Simulation summary

DD-r²SCANH with spin-orbit coupling run on K2BaO2 (P-3m1) finished: calculated electronic band gap = 4.92 eV
HSE06 run on CdBr (R-3m) finished: calculated electronic band gap = 2.35 eV
HSE06 run on Na2PdC2 (P-3m1) finished: calculated electronic band gap = 1.50 eV; vs measured: smallest direct gap 2.09 eV (powder, diffuse reflectance)
DD-RSH-CAM with spin-orbit coupling run on BaAu2SiSe4 (C2221) finished: calculated electronic band gap = 1.88 eV
r²SCAN run on Pt5ZnGe (P4/mmm) finished: calculated electronic band gap = 0.00 eV
HSE06 run on BaSb2O6 (P-31m) finished: calculated electronic band gap = 4.83 eV
G0W0 from HSE06 with spin-orbit coupling run on BaRh2Si9 (C2/c), start: HSE06 finished: calculated electronic band gap = 0.44 eV
HSE06 run on Bi24O33(AsO4)2 (P222) finished: calculated electronic band gap = 2.77 eV
HSE06 run on Ca3Mg5Si8O24 (P1) finished: calculated electronic band gap = 6.74 eV
HSE06 run on Li4Sr2MgSi2N6 (C2/m) finished: calculated electronic band gap = 4.18 eV
HSE06 run on ScSbTe3 (R3m) finished: calculated electronic band gap = 0.95 eV
HSE06 run on Tl2CdSnTe4 (I-42m) finished: calculated electronic band gap = 1.00 eV
GGA-PBEsol run on Cr3AlC2 MAX phase (P63/mmc) finished: calculated electronic band gap = 0.00 eV
r²SCAN run on ScRe2 (P63/mmc) finished: calculated electronic band gap = 0.00 eV; vs measured: band gap 0 eV (MgZn2 type, a metal, no gap)
HSE06 run on Ag2AlBSe4 (I-4) finished: calculated electronic band gap = 2.35 eV
HSE06 run on xenotime-type ScAsO4 finished: calculated electronic band gap = 6.00 eV
DD-r²SCANH with spin-orbit coupling run on AlGeTe3 (P-31m) finished: calculated electronic band gap = 1.55 eV
DD-RSH-CAM with spin-orbit coupling run on stannite CuZn2InSe4 finished: calculated electronic band gap = 1.89 eV
G0W0 with spin-orbit coupling run on CdAl4As4Se (R3m) finished: calculated electronic band gap = 2.52 eV
evGW0 run on Sc3GaS6 (R3) finished: calculated electronic band gap = 2.67 eV
HSE06 run on SrCuSF (P4/nmm) finished: calculated electronic band gap = 2.92 eV; vs measured: band gap 3.1 eV
r²SCAN run on MnCu (P4/mmm) finished: calculated electronic band gap = 0.00 eV
r²SCAN run on Dy5Ru2Te2 (Cmcm) (remark: 4f levels left out) finished: calculated electronic band gap = 0.00 eV
DD-RSH-CAM with spin-orbit coupling run on wurtzite GaAs finished: calculated electronic band gap = 1.41 eV; vs measured: GaAs (F-43m): band gap 1.43 eV (bulk)